YMn2Si2 (I4/mmm): theory against experiment

### Lattice constant c
| source | value | notes |
|---|---|---|
| DFT (PBEsol) | 10.23 Å | calculated |
| measured | 10.446 Å | ThCr2Si2 type, powder, X-ray diffraction |
| measured | 10.501 Å | 80 K, neutron powder diffraction |

### Lattice constant a
| source | value | notes |
|---|---|---|
| DFT (PBEsol) | 3.844 Å | calculated |
| measured | 3.943 Å | ThCr2Si2 type, powder, 293 K, neutron diffraction |
| measured | 3.939 Å | 80 K, neutron powder diffraction |
| measured | 3.923 Å | ThCr2Si2 type, powder, X-ray diffraction |

### Density
| source | value | notes |
|---|---|---|
| DFT (PBEsol) | 5.601 g/cm³ | calculated |
| SCAN | 5.43 g/cm³ | calculated |
| DFT (r2SCAN) | 5.36 g/cm³ | calculated |
| measured | 5.18 g/cm³ | ThCr2Si2 type, powder, 293 K, from lattice constants, neutron diffraction |